DFT results

ScInN2 [P-3m1] / DFT (LDA) / m_h* (harmonic average over directions): 0.414 m0
TaNbS₅ [#6] / r2SCAN+rVV10 (remark: doubtful: it includes the strain energy of another functional's geometry) / formation energy from the elements: -0.78 eV per atom
LiMg₅O₃F₅ [#160] / vdW-DF2 / formation energy from the elements: -3.45 eV per atom
Fe₂PtNi [#65], (010)-plane biaxial strain: -1.5% / DFT (PBEsol) (remark: doubtful) / E(ε) − E(0): 6.722 meV/atom
rutile stannic oxide [#136] / rigid-ion Morse (force field) / volume: 12.0 A^3/atom; vs measured: volume = 11.97 Å³/atom (diffraction)
Ga₃Al₃N₅As [#8], (001)-plane biaxial strain: +1% / DFT (PBE) / unit-cell edge length a: 12.45 Å / cell length b: 3.331 Å / unit cell dimension c: 7.821 Å / density: 4.632 g/cm³ / mean NN distance: 1.993 Å / shortest center-to-vertex distance in the Ga coordination polyhedron: 1.972 Å
In₂CTe [#160], (0001)-plane biaxial strain: -1% / DFT (PBEsol) / E(ε) − E(0): 2.604 meV/atom / average in-plane stress (tensile positive): -1.493 GPa
NaPSSe [#160] / DFT (PBE) (remark: doubtful) / m_h* (harmonic average over directions): 0.777 m0
Mo₃VSe₄Te₄ [#8], +0.5% strain applied along the [100] axis / r2SCAN+rVV10 / volume: 23.2 A^3/atom
wurtzite zinc(II) oxide / GW (G₀W₀@PBE) / calculated E_g^dir: 1.965 eV; vs measured: band gap = 3.2 eV (bulk)
ordered Ga₀.₇₅Al₀.₂₅N [#8], +1.2% strain applied along the [001] axis / DFT (PBEsol) / volume: 11.2 A^3/atom
AlH3 [R-3c], -0.75% biaxial strain in the (10-10) plane / DFT (PBE) / calculated E_g^dir: 2.425 eV; vs measured: unstrained AlH3 (R-3c): optical gap = 3.72 eV (powder, UV-vis diffuse reflectance absorption edge)
fcc chromium dihydride / DFT (PBEsol) (remark: not the ground state; doubtful) / volume: 5.5 A^3/atom
Fe₅Ni₃ [#65] / DFT (PBE) (remark: doubtful) / electronic density of states near the Fermi level (within about 0.2 eV): 1.085 states/eV per atom / degree of spin polarisation around E_F: 27.59 % / maximum local spin moment: 2.059 μ_B
K₂AgBi [#63], +1.5% strain applied along the [100] axis / PET-OMAD-S (machine-learned potential) / volume: 34.9 A^3/atom; vs measured: unstrained K2AgBi (C2221): volume = 35.01 Å³/atom (diffraction)
K₂SnCl₆ (potassium hexachlorostannate(IV)) [#225], +2.4% strain applied along the [110] axis / DFT (r2SCAN) / conduction-band effective mass: 0.41 m0
L21 Ni₂ZnGe, P = 1.5 GPa / DFT (PBE) (remark: without LO-TO splitting) / highest Γ-point phonon frequency: 209 cm⁻¹
InAlN2 [P3m1] / DFT (PBEsol) / G_H: 76.03 GPa / Young's modulus E in the Hill approximation: 197.3 GPa / C11: 264.0 GPa / C12: 109.6 GPa / C13: 96.19 GPa
B2 nickel monoaluminide [#221], -2% strain applied along the [111] axis / EAM (force field) (remark: without LO-TO splitting) / highest Γ-point phonon frequency: 351 cm⁻¹
SrCaHfAlO₆ [#216] / DFT (PBE) / volume: 12.4 A^3/atom
Ga₅AlSb₆ [#146] / PET-OMat-S (machine-learned potential) / C44: 23.79 GPa / Poisson's ratio (Hill): 0.243 / empirical Vickers hardness estimate: 4.152 GPa / polycrystalline P-wave velocity: 3.989 km/s / v_t (polycrystal): 2.325 km/s / Θ_D (elastic): 246.8 K
Al₅N₃As₂ [#119] / LAK / volume: 14.6 A^3/atom
LiC₆ [#191], (0001)-plane biaxial strain: +1.5% / DFT (PBEsol) / lowest Γ-point phonon frequency excluding acoustic modes (imaginary reported as negative): 234.5 cm⁻¹
iridarsenite (iridium diarsenide) / DFT (r2SCAN) / mean bond length between the As site and its 4 nearest neighbours: 2.474 Å
HfTaSi2O8 [C2/m], -2.25% biaxial strain in the (100) plane, other dimensions held / r2SCAN+D3(BJ) / mean NN distance: 1.754 Å / shortest center-to-vertex distance in the Ta coordination polyhedron: 1.952 Å / distance from Ta to its farthest first-shell neighbor: 2.026 Å
InAuSb₂ [#156] / DFT (PBEsol) / lowest Γ-point phonon frequency excluding acoustic modes (imaginary reported as negative): 24.91 cm⁻¹
Mn2Al2PbSi [P4mm] / DFT (LDA) / density: 7.184 g/cm³ / mean NN distance: 2.494 Å / unit-cell edge length a: 3.966 Å / unit cell dimension c: 5.867 Å / mean bond length between the Si site and its 9 nearest neighbours: 2.636 Å
Cr2AlB2 [Cmmm], +1% biaxial strain in the (100) plane / DFT (r2SCAN) / electronic density of states near the Fermi level (within about 0.2 eV): 0.519 states/eV per atom / E(ε) − E(0): 3.043 meV/atom / average in-plane stress (tensile positive): 5.232 GPa
NbMoTe₄, free-standing 2D crystal, in-plane strain: +1%, biaxial / DFT (PBE) / calculated electronic band gap: 0.00 eV
InGa₂N₃ [#156], +4.5% [11-20]/[0001] shear strain / DFT (PBEsol) / calculated E_g^dir: 0.277 eV
Cs₄SnS₄ [#215], (001)-plane biaxial strain: +3.6% / mBJ / calculated E_g^dir: 3.417 eV
HfVO₄ [#65] / DFT (PBE) / electronic density of states near the Fermi level (within about 0.2 eV): 0.519 states/eV per atom / degree of spin polarisation around E_F: 100 % / maximum local spin moment: 1.043 μ_B